When AlH3 (Pnnm) at ambient pressure is measured, the volume is 9.52 Å³/atom (293 K, diffraction). With LDA, we obtain for α-alane (AlH3) (at 4.5 GPa) an average volume per atom of 7 Å^3/atom.
Calculations on beta-cristobalite SiO2 (I-42d, #122) (-1% uniaxial strain along [001]) with PBEsol yield a frequency of the lowest Γ-point optical mode (negative values denote imaginary frequencies) of 125.9 1/cm.
Calculations on D03 Cu3Al (+1.6% biaxial strain in the (001) plane) with PBEsol yield an average volume per atom of 12 Å^3/atom.
With PET-OMAD-S (machine-learned potential), we obtain for TaW2Nb (F-43m) a G_Hill of 67.29 GPa, a Hill Young's modulus EH of 183.6 GPa, a C11 of 318.7 GPa, a C12 of 179.3 GPa, a C44 of 65.73 GPa and a Poisson's ratio νH in the Hill approximation of 0.364.
Calculations on NbRuPtIr (P4mm, #99) with PBEsol (remark: without LO-TO splitting) yield a highest Γ-point phonon frequency of 230 1/cm.
Calculations on IrAl3 (P63/mmc) (-4.5% biaxial strain in the (0001) plane) with r2SCAN yield a strain component in the direction normal to (0001) of 1.492 %.
Calculations on AlBN2 (P-4m2, #115) (+1.5% shear strain between [001] and [100]) with PBE (remark: doubtful) yield a harmonic mean of the directional hole effective masses of 0.903 m0.
With PBEsol, we obtain for sudburyite (PdSb) (P63/mmc) (+3% biaxial strain in the (0001) plane, other dimensions held) an average nearest-neighbor distance ⟨dNN⟩ of 2.794 Å, a shortest Sb–neighbor distance in the first coordination shell of 2.802 Å and a largest Sb–ligand distance in the first coordination shell of 2.802 Å.